[DFT (r2SCAN)] monoclinic Sn2Ge3Si3 (Cm): electronic density of states near the Fermi level (within about 0.2 eV) = 0.025 states/eV per atom
[DFT (PBE)] tetragonal Ba2HfZrO6 (P4/mmm): V/N = 15.1 Å³ per atom
[DFT-LDA] trigonal HfW3Mo2N6 (P-3m1), at 8 GPa: electronic density of states near the Fermi level (within about 0.4 eV) = 0.374 states/eV per atom
[DFT (PBE)] tetragonal BaSc2SnO6 (P4/mmm) (remark: doubtful: it includes the strain energy of another functional's geometry): enthalpy of formation = -2.33 eV per atom
[DFT-LDA] wurtzite aluminum antimonide: V/N = 28.8 Å³ per atom; vs experiment: AlSb (F-43m): volume = 28.86 Å³/atom (diffraction)
[DFT (PBEsol)] zinc-blende indium phosphide: crystal density = 4.768 g/cm³, mean nearest-neighbour (NN) spacing = 2.545 Å, a-axis length = 5.878 Å, mean distance d_avg of the 4 nearest atoms from the In site = 2.545 Å; vs experiment: density = 4.81 g/cm³ (cubic, 300 K), a = 5.869 Å (sphalerite, 298 K)
[DFT (r2SCAN)] Ta2VMoC2 (P3m1): electronic density of states near the Fermi level (within about 0.2 eV) = 0.417 states/eV per atom
[r2SCAN+D3(BJ)-ATM] rhombohedral CsCd4As3 (R-3m): electronic density of states near the Fermi level (within about 0.2 eV) = 0.035 states/eV per atom